Simulation summary

Formula; Space group; Case; Method; Remark; Calculated largest spacing between adjacent energy levels near the Fermi level [eV]; Calculated energy gap between occupied and unoccupied states [eV]; experimental value
CdMgGe2As4; I-4, tetragonal; Vac_Cd[0], supercell of 32 atoms; PBE; -; 0.268; 0.000; -
WMoSSe3; P3m1; neutral S vacancy, 24-atom cell; PBE+D3(BJ); -; 0.473; 0.473; -
tetragonal perovskite lead titanate; -; N_O (next to 2 Ti), 1/18 substitution; LDA; doubtful: the moment doesn't fit the electron count, so bands are partly filled on this k-mesh; 1.371; 0.000; -
SnPtS2Se2; P3m1; neutral Pt-on-S antisite (next to 3 Sn), 24-atom cell; HSE06@PBE; -; 1.238; 1.238; -
PZT 50/50 (Pb2ZrTiO6); Pmm2, orthorhombic; -; revTPSS; -; 2.353; 2.353; -
HfZr3O8 (hafnium zirconium oxide); I-42m, tetragonal; H_i[0], supercell of 24 atoms; LDA; -; 3.754; 0.000; -
body-centered tetragonal carbon; -; F_i[0], supercell of 32 atoms; LDA; doubtful: the moment doesn't fit the electron count, so bands are partly filled on this k-mesh; 1.918; 0.000; undoped C (diamond, Fd-3m): band gap 5.6 eV (0 K)
CdZn2S3 (cadmium zinc sulfide); P3m1, trigonal; Vac_Zn[0] (site 1 of 4), supercell of 36 atoms; PBE; -; 1.419; 0.000; -
Ba2ZrHfO6; P4/mmm; -; PBE; -; 3.233; 3.233; -
Ge3Si3N8; R3, rhombohedral; Ge_i[0], supercell of 28 atoms; LDA; -; 1.450; 1.450; -
HfZrO4; P21; neutral Hf interstitial, 24-atom cell; r2SCAN+rVV10; -; 2.468; 0.448; -
Na2PS3; C2/m, monoclinic; -; PBE; -; 2.754; 2.754; -
Ga8Te4Se3S; P3m1, trigonal; Vac_Se[0] (site 1 of 3), supercell of 48 atoms; optB86b-vdW; -; 0.287; 0.287; -
Sc2InN3 (scandium indium nitride); I4/mmm, tetragonal; -; HSE06; -; 1.613; 1.613; -
phenacite-type germanium nitride; -; C_N (site 1 of 2), 1/16 substitution; PBE; -; 0.515; 0.498; -
Al6PAs5; Pm, monoclinic; -; r2SCAN; -; 1.692; 1.692; -
half-Heusler ScNiSb; F-43m; -; HSE06; -; 0.477; 0.477; band gap 0.38 eV (Arrhenius fit of resistivity)
wurtzite zinc selenide; P63mc, hexagonal; Cu_Zn, +2% equibiaxial strain parallel to (0001), Cu doping level 5.56%; PBE; -; 1.058; 0.000; undoped ZnSe (wurtzite, P63mc): band gap 2.8 eV (0 K, direct)
Ga3Al2Sb5 (gallium aluminum antimonide); Cm, monoclinic; Al_Ga[0] (site 3 of 3), supercell of 30 atoms; PBE0@PBE; -; 1.816; 1.816; Al0.4Ga0.6Sb (alloy, F-43m): band gap 1.16 eV (300 K, cast ingot, p-type 8.6e17 to 2.8e18 cm-3, optical)
Al2PSb; P3m1, trigonal; Si_P, 25% Si substitution; WC; -; 0.367; 0.000; -
barium peroxide (BaO2); Pnma, orthorhombic; -; PBE0; -; 5.876; 5.876; -
Sn2GeSiO8; C2, monoclinic; Ge_Sn[0], supercell of 24 atoms; HSE06@PBE; -; 4.640; 4.640; -
Zn3S2Se; R3m; -; PBE0@PBE; -; 3.498; 3.498; -
HfSnSe4 (hafnium tin selenide); P-3m1, trigonal; Te_Se (next to 3 Hf), 1/16 substitution; HSE06; -; 0.804; 0.804; -